DFT results

Within WC, B2 ZnNi is found to have a volume per atom of 11.5 Å³/atom. Experimentally, ZnNi (Pm-3m) has a volume of 12.30 Å³/atom (diffraction).